[r2SCAN] Rb2SnO2 (space group P212121): V/N = 25 Å³/atom; vs lab value: volume = 24.10 Å³/atom (diffraction)
[r2SCAN] Zr3Al3C5 (space group R3m): V/N = 12 Å³/atom
[PBE] RbNaFe2O4 (space group P21): V/N = 15 Å³/atom
[r2SCAN] Mn2(NH3)S2 (space group P21/m): V/N = 15 Å³/atom
[r2SCAN] BaRh5Sb3 (space group Cmcm): V/N = 20 Å³/atom
[rev-vdW-DF2] GeAs4Te7 (space group P3m1): V/N = 28 Å³/atom
[PBE] MgPdSn (space group Pnma): V/N = 20 Å³/atom
[r²SCAN+rVV10] BaPbBr4 (space group C2/c): V/N = 36 Å³/atom